DFT results

MnVO2 in R-3m was studied in r2SCAN+U, where its cell volume per atom equals 10.5 A^3/atom. Ru$_{5}$B$_{2}$ in C2/c, #15 was studied in r2SCAN, where its cell volume per atom equals 11.5 A^3/atom. Within r2SCAN+rVV10, Cu$_{2}$ZnGeTe$_{3}$S in Cm, #8 is found to have a cell volume per atom of 24.4 A^3/atom. LaThC in R3m, #160 was studied in r2SCAN+rVV10, where its cell volume per atom equals 26.4 A^3/atom. HfIrSi in Pnma, #62 was studied in r2SCAN, where its cell volume per atom equals 15.7 A^3/atom. CuNiCoSnS$_{4}$ in P2, #3 was studied in r2SCAN+rVV10, where its cell volume per atom equals 18.7 A^3/atom. antiperovskite Lu$_{3}$AlC was studied in r2SCAN, where its cell volume per atom equals 21.0 A^3/atom. Sr2Mn2NCl5 in P-421m was studied in r2SCAN+U+rVV10, where its cell volume per atom equals 24.0 A^3/atom. Sr2ZnSeO6 in I4/m was studied in r2SCAN, where its cell volume per atom equals 11.6 A^3/atom. AcMnN$_{2}$ in C2, #5 was studied in r2SCAN, where its cell volume per atom equals 15.9 A^3/atom. V3Mn6C in I4/mmm was studied in r2SCAN, where its cell volume per atom equals 12.8 A^3/atom. SrZr$_{2}$O$_{5}$ in P6$_{3}$, #173 was studied in r2SCAN, where its cell volume per atom equals 14.0 A^3/atom. NiZrSnO$_{6}$ in P312, #149 was studied in r2SCAN+U+rVV10, where its cell volume per atom equals 11.0 A^3/atom. Within r2SCAN+U, CoRuBO$_{5}$ in C2/c, #15 is found to have a cell volume per atom of 9.6 A^3/atom. Within rev-vdW-DF2, Pd$_{3}$Sc$_{2}$S$_{6}$ in C2/m, #12 is found to have a cell volume per atom of 19.5 A^3/atom. Within r2SCAN, Tl$_{2}$SrAs$_{2}$O$_{7}$ in R$\bar{3}$m, #166 is found to have a cell volume per atom of 20.2 A^3/atom. Ba2Sr3(BO3)3Br in C2221 was studied in r2SCAN, where its cell volume per atom equals 15.9 A^3/atom. Within r2SCAN+rVV10, MgNiFeSnSe$_{4}$ in Pmmn, #59 is found to have a cell volume per atom of 21.7 A^3/atom. Al2W3N6 in P63/mcm was studied in r2SCAN, where its cell volume per atom equals 9.7 A^3/atom. Within r2SCAN+rVV10, IrZn$_{2}$Sb in Pnma, #62 is found to have a cell volume per atom of 17.3 A^3/atom. C14 LuRu$_{2}$ was studied in r2SCAN, where its cell volume per atom equals 17.0 A^3/atom. As measured, SrAuSb (P63/mmc) has a volume of 27.40 Å³/atom (diffraction). SrAuSb in P6$_{3}$/mmc, #194 was studied in r2SCAN+rVV10, where its cell volume per atom equals 27.7 A^3/atom. Within r2SCAN, MgCdO2 in R-3m is found to have a cell volume per atom of 11.2 A^3/atom. Within r2SCAN, GdB2C in Pbam is found to have a cell volume per atom of 11.0 A^3/atom. Within r2SCAN, Pd8Be7 in Pm-3m is found to have a cell volume per atom of 11.6 A^3/atom. YZn$_{4}$Ge$_{2}$ in Cmc2$_{1}$, #36 was studied in r2SCAN, where its cell volume per atom equals 18.1 A^3/atom. Measurements on SrMnO3 (P63/mmc) find a volume of 11.64 Å³/atom (diffraction). Within r2SCANh, 4H-SrMnO3 in P63/mmc is found to have a cell volume per atom of 11.5 A^3/atom. Within r2SCAN, CuIrO$_{2}$ in P$\bar{1}$, #2 is found to have a cell volume per atom of 10.9 A^3/atom. RaSnWO6 in P41 was studied in r2SCAN, where its cell volume per atom equals 14.9 A^3/atom. Sc3N in R3m was studied in r2SCAN, where its cell volume per atom equals 18.0 A^3/atom. CoRu$_{34}$O$_{2}$ in P$\bar{3}$m1, #164 was studied in r2SCAN, where its cell volume per atom equals 13.1 A^3/atom. Sr2Ga2Si3O9 in R3 was studied in r2SCAN, where its cell volume per atom equals 15.6 A^3/atom.